Simulation summary

ScPSe3 [P21/m] / PET-OMAD-S+D3(BJ) (machine-learned potential) / formation energy -0.8 eV atom⁻¹
NbSSe3Sn [P3m1, No. 156] / SOGGA (remark: doubtful: it includes the strain energy of another functional's geometry) / formation energy -0.5 eV atom⁻¹
CsH2Si [C2, No. 5] / r2SCAN / formation energy -0.2 eV atom⁻¹
AgGaZn2 [P4/mmm, No. 123] / HSE06 (remark: doubtful: it includes the strain energy of another functional's geometry) / formation energy 0.0 eV atom⁻¹
La3MgN [P4/mmm, No. 123] / WC / formation energy -0.6 eV atom⁻¹
CCsN [Pmmn, No. 59] / r2SCAN / formation energy -0.4 eV atom⁻¹; vs experiment: CCsN (Pm-3m): formation enthalpy -27 kcal/mol (298 K)
AsZr2 [P-62m, No. 189] / PBEsol / formation energy -1.0 eV atom⁻¹
MnFeSi8 [Cmmm] / HSE06 (remark: doubtful) / formation energy 0.1 eV atom⁻¹
O6PbV2 [P-31m, No. 162] / r2SCAN / formation energy -2.2 eV atom⁻¹; vs experiment: O6PbV2 (Pnma): formation enthalpy -1842 kJ/mol, or -2.121 eV/atom (room-temperature solution calorimetry)
AgPdRhTa [Pmmm, No. 47] / optPBE-vdW / formation energy -0.1 eV atom⁻¹
Se7Si2Y2 [C2/m, No. 12] / r2SCAN / formation energy -1.1 eV atom⁻¹
As4Pb3 [P-43m, No. 215] / TPSS / formation energy 0.2 eV atom⁻¹